r2SCAN meta-GGA run on HgTeO4 in C2/c, temperature: 300 finished: lattice thermal conductivity along the most conductive direction at 300 K (BTE, r2SCAN) = 14.23 W/(m·K), r2SCAN-BTE orientationally averaged lattice thermal conductivity at 300 K in the isotopically pure limit = 6.32 W/(m·K), four-phonon (4ph) share of scattering among the phonons responsible for heat transport at 300 K from the Peierls–Boltzmann equation in r2SCAN = 12.3 %, thermal-conductivity-weighted median phonon mean free path at 300 K from r2SCAN BTE calculations = 23.2 nm, lattice thermal conductivity along the a axis at 300 K from the Boltzmann transport equation with r2SCAN = 11.28 W/(m·K), phonon thermal conductivity along b at 300 K from r²SCAN Boltzmann transport calculations = 1.08 W/(m·K)
r2SCAN+rVV10 run on CdNdAsO in P4/nmm finished: lattice thermal conductivity along the most conductive direction at 300 K (BTE, r2SCAN) = 4.80 W/(m·K)
r2SCAN+rVV10 run on InLaS3 in Pnma, temperature: 300 finished: lattice thermal conductivity along the most conductive direction at 300 K (BTE, r2SCAN) = 2.70 W/(m·K), r2SCAN-BTE orientationally averaged lattice thermal conductivity at 300 K in the isotopically pure limit = 2.20 W/(m·K), four-phonon (4ph) share of scattering among the phonons responsible for heat transport at 300 K from the Peierls–Boltzmann equation in r2SCAN = 5.1 %, thermal-conductivity-weighted median phonon mean free path at 300 K from r2SCAN BTE calculations = 22.4 nm, lattice thermal conductivity along the a axis at 300 K from the Boltzmann transport equation with r2SCAN = 1.90 W/(m·K), phonon thermal conductivity along b at 300 K from r²SCAN Boltzmann transport calculations = 2.70 W/(m·K)
r2SCAN meta-GGA run on chalcopyrite copper gallium telluride, temperature: 300, grain: 20 finished: lattice thermal conductivity along the most conductive direction at 300 K (BTE, r2SCAN) = 11.89 W/(m·K), r2SCAN-BTE orientationally averaged lattice thermal conductivity at 300 K in the isotopically pure limit = 12.12 W/(m·K), four-phonon (4ph) share of scattering among the phonons responsible for heat transport at 300 K from the Peierls–Boltzmann equation in r2SCAN = 14.6 %, thermal-conductivity-weighted median phonon mean free path at 300 K from r2SCAN BTE calculations = 181.7 nm, lattice thermal conductivity along the a axis at 300 K from the Boltzmann transport equation with r2SCAN = 11.87 W/(m·K), phonon thermal conductivity along b at 300 K from r²SCAN Boltzmann transport calculations = 11.87 W/(m·K); vs experiment: thermal conductivity = 6.7 W/(m K) (300 K, less the electrons' part, lattice part)
r2SCAN+rVV10 run on In2SbP in P-4m2, temperature: 300 finished: lattice thermal conductivity along the most conductive direction at 300 K (BTE, r2SCAN) = 10.46 W/(m·K), r2SCAN-BTE orientationally averaged lattice thermal conductivity at 300 K in the isotopically pure limit = 9.29 W/(m·K), four-phonon (4ph) share of scattering among the phonons responsible for heat transport at 300 K from the Peierls–Boltzmann equation in r2SCAN = 19.6 %, thermal-conductivity-weighted median phonon mean free path at 300 K from r2SCAN BTE calculations = 138.6 nm, lattice thermal conductivity along the a axis at 300 K from the Boltzmann transport equation with r2SCAN = 10.46 W/(m·K), phonon thermal conductivity along b at 300 K from r²SCAN Boltzmann transport calculations = 10.46 W/(m·K)
r2SCAN+rVV10 run on Zn2TeS in R3m finished: lattice thermal conductivity along the most conductive direction at 300 K (BTE, r2SCAN) = 10.84 W/(m·K)
r2SCAN meta-GGA run on scandium aluminate perovskite in Pnma finished: lattice thermal conductivity along the most conductive direction at 300 K (BTE, r2SCAN) = 12.66 W/(m·K), lattice thermal conductivity enhancement on isotopic purification at 300 K (r2SCAN) = 0.26 %
r2SCAN+rVV10 run on Sn4CaTe5 in R-3m, temperature: 300 finished: lattice thermal conductivity along the most conductive direction at 300 K (BTE, r2SCAN) = 1.14 W/(m·K), r2SCAN-BTE orientationally averaged lattice thermal conductivity at 300 K in the isotopically pure limit = 1.09 W/(m·K), four-phonon (4ph) share of scattering among the phonons responsible for heat transport at 300 K from the Peierls–Boltzmann equation in r2SCAN = 23.8 %, thermal-conductivity-weighted median phonon mean free path at 300 K from r2SCAN BTE calculations = 3.7 nm, lattice thermal conductivity along the a axis at 300 K from the Boltzmann transport equation with r2SCAN = 1.14 W/(m·K), phonon thermal conductivity along b at 300 K from r²SCAN Boltzmann transport calculations = 1.14 W/(m·K)
r2SCAN meta-GGA run on Cr2MnK2S6 in Cm, temperature: 300 (remark: without scattering by spins) finished: lattice thermal conductivity along the most conductive direction at 300 K (BTE, r2SCAN) = 6.02 W/(m·K), r2SCAN-BTE orientationally averaged lattice thermal conductivity at 300 K in the isotopically pure limit = 4.59 W/(m·K), lattice thermal conductivity along the a axis at 300 K from the Boltzmann transport equation with r2SCAN = 6.02 W/(m·K), phonon thermal conductivity along b at 300 K from r²SCAN Boltzmann transport calculations = 5.80 W/(m·K), r2SCAN BTE lattice thermal conductivity along c at 300 K = 2.09 W/(m·K)
r2SCAN meta-GGA run on tricalcium aluminate in I4/mmm finished: lattice thermal conductivity along the most conductive direction at 300 K (BTE, r2SCAN) = 8.43 W/(m·K)
r2SCAN meta-GGA run on BeZn3O4 in I-42m finished: lattice thermal conductivity along the most conductive direction at 300 K (BTE, r2SCAN) = 23.68 W/(m·K), lattice thermal conductivity enhancement on isotopic purification at 300 K (r2SCAN) = 7.66 %
r2SCAN+rVV10 run on InZnAsSe in R3m finished: lattice thermal conductivity along the most conductive direction at 300 K (BTE, r2SCAN) = 10.63 W/(m·K)
r2SCAN+rVV10 run on CuMg2AlSe4 in I-42m finished: lattice thermal conductivity along the most conductive direction at 300 K (BTE, r2SCAN) = 5.98 W/(m·K)
r2SCAN meta-GGA run on ZnCu2SiSe2S2 in C2 finished: lattice thermal conductivity along the most conductive direction at 300 K (BTE, r2SCAN) = 5.84 W/(m·K)
r2SCAN meta-GGA run on ZnCa3S4 in P-43m finished: lattice thermal conductivity along the most conductive direction at 300 K (BTE, r2SCAN) = 5.53 W/(m·K), lattice thermal conductivity enhancement on isotopic purification at 300 K (r2SCAN) = 1.2 %
r2SCAN meta-GGA run on CsYSe2O6 in Pa-3 finished: lattice thermal conductivity along the most conductive direction at 300 K (BTE, r2SCAN) = 0.97 W/(m·K)
r2SCAN meta-GGA run on rhombohedral lanthanum gallate in R-3c finished: lattice thermal conductivity along the most conductive direction at 300 K (BTE, r2SCAN) = 4.09 W/(m·K)
r2SCAN meta-GGA run on Zn2SiTe4 in I-42m finished: lattice thermal conductivity along the most conductive direction at 300 K (BTE, r2SCAN) = 6.92 W/(m·K), r2SCAN-BTE orientationally averaged lattice thermal conductivity at 300 K in the isotopically pure limit = 5.57 W/(m·K), four-phonon (4ph) share of scattering among the phonons responsible for heat transport at 300 K from the Peierls–Boltzmann equation in r2SCAN = 9.0 %, thermal-conductivity-weighted median phonon mean free path at 300 K from r2SCAN BTE calculations = 112.9 nm, lattice thermal conductivity along the a axis at 300 K from the Boltzmann transport equation with r2SCAN = 4.70 W/(m·K), phonon thermal conductivity along b at 300 K from r²SCAN Boltzmann transport calculations = 4.70 W/(m·K)
r2SCAN meta-GGA run on MgZn2O3 in Cmc21 finished: lattice thermal conductivity along the most conductive direction at 300 K (BTE, r2SCAN) = 29.59 W/(m·K)
r2SCAN+rVV10 run on Bi4O7 in P-1 finished: lattice thermal conductivity along the most conductive direction at 300 K (BTE, r2SCAN) = 1.66 W/(m·K)
r2SCAN+rVV10 run on MgGa2GeN4 in I-42m finished: lattice thermal conductivity along the most conductive direction at 300 K (BTE, r2SCAN) = 92.67 W/(m·K)
r2SCAN meta-GGA run on Ba3SrMg4F16 in Cm finished: lattice thermal conductivity along the most conductive direction at 300 K (BTE, r2SCAN) = 1.34 W/(m·K)
r2SCAN+rVV10 run on Nb2SiTe4 in P-1 finished: lattice thermal conductivity along the most conductive direction at 300 K (BTE, r2SCAN) = 18.59 W/(m·K)
r2SCAN+rVV10 run on InGeTe3 in R-3, temperature: 300 finished: lattice thermal conductivity along the most conductive direction at 300 K (BTE, r2SCAN) = 2.28 W/(m·K), r2SCAN-BTE orientationally averaged lattice thermal conductivity at 300 K in the isotopically pure limit = 1.76 W/(m·K), four-phonon (4ph) share of scattering among the phonons responsible for heat transport at 300 K from the Peierls–Boltzmann equation in r2SCAN = 6.5 %, thermal-conductivity-weighted median phonon mean free path at 300 K from r2SCAN BTE calculations = 36.9 nm, lattice thermal conductivity along the a axis at 300 K from the Boltzmann transport equation with r2SCAN = 2.28 W/(m·K), phonon thermal conductivity along b at 300 K from r²SCAN Boltzmann transport calculations = 2.28 W/(m·K); vs experiment: thermal conductivity = 1.083 W/(m K) (polycrystal, 300 K, less the electrons' part, total conductivity less the Wiedemann-Franz electronic part)